DFT results

Mg5 Sc1 (space group No. 8), at 1 GPa
functional: DFT (PBEsol)
atomic volume: 22 A^3/atom

C30H36Br2N2O4 (space group P-1), at 1.5 GPa
functional: HISS
calculated energy band gap: 2.2 eV

ordered Mg0.25Hg0.75Se (space group No. 12)
functional: SCAN0
calculated energy band gap: 1.5 eV

Cd1 La2 O6 Pt1 (space group No. 148), uniaxial [1-100] strain of +1.2%
functional: DFT (r2SCAN)
atomic volume: 14 A^3/atom

Mn2 N1 Sb1 (space group No. 187)
functional: hybrid DFT (HSE06)
remark: not the ground state
average DOS within approximately ±0.2 eV of the Fermi level: 0.333 states/eV per atom
spin polarization near the Fermi level: 49.87 %
highest spin magnetic moment among all atomic sites: 4.223 μ_B

Al3 Co3 Ni2 Ti2 (space group No. 99)
functional: DFT (r2SCAN)
average DOS within approximately ±0.2 eV of the Fermi level: 0.465 states/eV per atom
spin polarization near the Fermi level: 34.74 %
highest spin magnetic moment among all atomic sites: 1.397 μ_B

Ag1 Al1 Ge1 O4 (space group No. 82), -1.2% biaxial strain parallel to (001)
functional: CHGNet 0.3.0 (machine-learned potential)
strain energy: 0.744 meV atom⁻¹
average in-plane stress (tensile positive): -0.700 GPa

Cu3Au-type Ni3In, +1.8% [110]/[001] shear strain
functional: TPSS
average DOS within approximately ±0.2 eV of the Fermi level: 0.874 states/eV per atom
mean Fermi speed: 2.582 10⁵ m/s
spin polarization near the Fermi level: -58.73 %
highest spin magnetic moment among all atomic sites: 0.280 μ_B
strain energy: 1.428 meV atom⁻¹
shear component of the stress tensor: 2.009 GPa

C12H14Cl4N4O2Pt (space group No. 2), at 4.5 GPa
functional: DFT-LDA
remark: doubtful
directionally averaged hole effective mass (harmonic mean): 3.972 m_0

C40 NbSi2 (space group P6222), -1.5% biaxial strain in the (10-10) plane
functional: DFT (r2SCAN)
atomic volume: 14 A^3/atom
expt.: unstrained NbSi2 (P6222): volume 14.60 Å³/atom (diffraction)

Al4 Nb1 Pt2 W2 (space group No. 21)
functional: DFT (PBEsol)
atomic volume: 15 A^3/atom

Mo3 S2 Se6 Ti1 (space group No. 156)
functional: DFT-LDA
average DOS within approximately ±0.4 eV of the Fermi level: 0.169 states/eV per atom

Cs2 H6 Si1 (space group No. 225), uniaxial [001] strain of +1%
functional: MS2
electron effective mass: 0.45 m_0

potassium hexafluoropalladate(IV) (space group No. 225)
functional: PET-MAD-S 1.6 (machine-learned potential)
atomic volume: 15 A^3/atom
expt.: K2PdF6 (P-3m1): volume 14.68 Å³/atom (diffraction)

GeIrF6 (space group R-3)
functional: DFT (r2SCAN)
average DOS within approximately ±0.4 eV of the Fermi level: 0.296 states/eV per atom

Bi1 Br6 Ca1 Cs1 (space group No. 162)
functional: WC
directionally averaged hole effective mass (harmonic mean): 1.826 m_0

Al7 Co1 Mo1 Nb2 (space group No. 8)
functional: DFT (PBEsol)
remark: without LO-TO splitting
top zone-centre optical mode: 398 1/cm

Cu1 Ir1 Sc2 (space group No. 225)
functional: DFT (r2SCAN)
unit cell dimension a: 6.443 angstrom
density ρ: 8.584 g/cm^3
average distance from each atom to its closest neighbor: 2.790 angstrom

SnGe5S6 (space group P2/m)
functional: DFT (r2SCAN)
unit cell dimension a: 6.707 angstrom
cell parameter along the b axis: 3.861 angstrom
c-axis length: 9.465 angstrom
density ρ: 4.568 g/cm^3
average distance from each atom to its closest neighbor: 2.671 angstrom
lattice parameter β (conventional cell): 90.10 °

Al4 Pt2 Ti1 (space group No. 166), -1.5% biaxial strain parallel to (11-20)
functional: DFT (PBEsol)
average DOS within approximately ±0.2 eV of the Fermi level: 0.586 states/eV per atom
spin polarization near the Fermi level: 51.48 %
highest spin magnetic moment among all atomic sites: 0.458 μ_B
strain energy: 6.141 meV atom⁻¹
average in-plane stress (tensile positive): -4.235 GPa

WFeRu6 (space group P4/mmm)
functional: hybrid DFT (HSE06)
remark: not the ground state; doubtful
E_form: 0.1 eV/atom

As1 B3 P3 Sb1 (space group No. 8), at the lattice parameters of AlB3P3As
functional: DFT (r2SCAN)
calculated energy band gap: 0.0 eV

ordered HfGa0.75Al0.25 (space group No. 25)
functional: DFT (r2SCAN)
bulk elastic modulus: 128 GPa

Au1 Fe2 Mo1 N1 (space group No. 123)
functional: PBEsol+DMFT
maximum dynamically screened moment of a d shell in the paramagnetic state: 1.661 μ_B
largest instantaneous d-electron local moment: 2.309 μ_B
quasi-particle mass in units of the bare band mass: 3.723